InSc₂N₃ [I4/mmm] | PBEsol | c33 336.9 GPa | c44 137.3 GPa | VRH Poisson's ratio 0.229 | v_L (polycrystal) 8.015 km s⁻¹ | speed of sound (shear waves, polycrystal) 4.751 km s⁻¹ | Θ_D (elastic) 690.3 K
ordered Ga₀.₅Al₀.₅N [R-3m] | LDA | c33 617.4 GPa | c44 157.5 GPa | VRH Poisson's ratio 0.203 | v_L (polycrystal) 9.235 km s⁻¹ | speed of sound (shear waves, polycrystal) 5.635 km s⁻¹ | Θ_D (elastic) 901.9 K
SnZnPF [P4/mmm] | r2SCAN | c33 207.4 GPa | c44 18.21 GPa | VRH Poisson's ratio 0.318 | v_L (polycrystal) 4.006 km s⁻¹ | speed of sound (shear waves, polycrystal) 2.071 km s⁻¹ | Θ_D (elastic) 259.4 K
InAl2As3 [P3m1], on the lattice of GaAl2As3 | PBEsol | c33 153.0 GPa | c44 28.86 GPa
Ni₂YbSiGe [I4mm] | PBE | c33 160.7 GPa | c44 50.18 GPa
aluminum nitride (AlN) [P-6m2] | LDA | c33 50.22 GPa | c44 44.63 GPa | VRH Poisson's ratio 0.321 [experiment: AlN (P63mc): Poisson's ratio 0.24 (ceramic)]
Ca3ZnO4 [P4/mmm] | PBEsol | c33 236.7 GPa | c44 75.43 GPa | VRH Poisson's ratio 0.238 | v_L (polycrystal) 7.390 km s⁻¹ | speed of sound (shear waves, polycrystal) 4.331 km s⁻¹ | Θ_D (elastic) 613.6 K
ordered Ga₀.₅Al₀.₅Sb [R3m] | PBE | c33 94.95 GPa | c44 25.54 GPa | VRH Poisson's ratio 0.244 | hardness (Vickers, empirical estimate) 4.342 GPa | v_L (polycrystal) 4.260 km s⁻¹ | speed of sound (shear waves, polycrystal) 2.478 km s⁻¹ [experiment: Ga0.5Al0.5Sb (alloy, F-43m): Knoop hardness 335 kgf/mm² (polycrystal)]
GaAlYLaO₆ [R3] | PBE | c33 251.1 GPa | c44 72.66 GPa | VRH Poisson's ratio 0.271 | v_L (polycrystal) 6.622 km s⁻¹ | speed of sound (shear waves, polycrystal) 3.714 km s⁻¹ | Θ_D (elastic) 547.3 K
wurtzite magnesium telluride | PBEsol | c33 56.20 GPa | c44 9.84 GPa | VRH Poisson's ratio 0.362 | v_L (polycrystal) 3.688 km s⁻¹ | speed of sound (shear waves, polycrystal) 1.717 km s⁻¹ | Θ_D (elastic) 178.7 K
SnZnO₂ [P4mm] | vdW-DF2 | c33 36.69 GPa | c44 7.57 GPa | VRH Poisson's ratio 0.365
ZrAl₂MgO₆ [P4/mmm] | SCAN | c33 396.9 GPa | c44 94.00 GPa | VRH Poisson's ratio 0.264 | v_L (polycrystal) 9.098 km s⁻¹ | speed of sound (shear waves, polycrystal) 5.151 km s⁻¹ | Θ_D (elastic) 806.9 K
ordered Sn₀.₁Si₀.₄Ge₀.₅ [I-4m2] | GFN1-xTB (tight binding) | c33 105.8 GPa | c44 39.16 GPa | VRH Poisson's ratio 0.301 | hardness (Vickers, empirical estimate) 5.116 GPa | v_L (polycrystal) 5.381 km s⁻¹ | speed of sound (shear waves, polycrystal) 2.870 km s⁻¹
chalcopyrite AgGaS2 [I-42d] | PBEsol | c33 85.58 GPa | c44 26.97 GPa | VRH Poisson's ratio 0.363 | v_L (polycrystal) 4.609 km s⁻¹ | speed of sound (shear waves, polycrystal) 2.138 km s⁻¹ | Θ_D (elastic) 260.0 K [experiment: C33 75.8 GPa (tetragonal, single crystal, 298 K), C44 24.9 GPa (average of published measurements), Poisson's ratio 0.37, Debye temperature 255 K]
Hf₂LaKO₆ [P4/mmm] | PBEsol | c33 380.6 GPa | c44 76.56 GPa | VRH Poisson's ratio 0.270 | v_L (polycrystal) 6.331 km s⁻¹ | speed of sound (shear waves, polycrystal) 3.554 km s⁻¹ | Θ_D (elastic) 493.6 K
Ruddlesden–Popper Zr₂Ba₃O₇ | r2SCAN | c33 225.2 GPa | c44 55.07 GPa | VRH Poisson's ratio 0.271 | v_L (polycrystal) 6.076 km s⁻¹ | speed of sound (shear waves, polycrystal) 3.406 km s⁻¹ | Θ_D (elastic) 447.1 K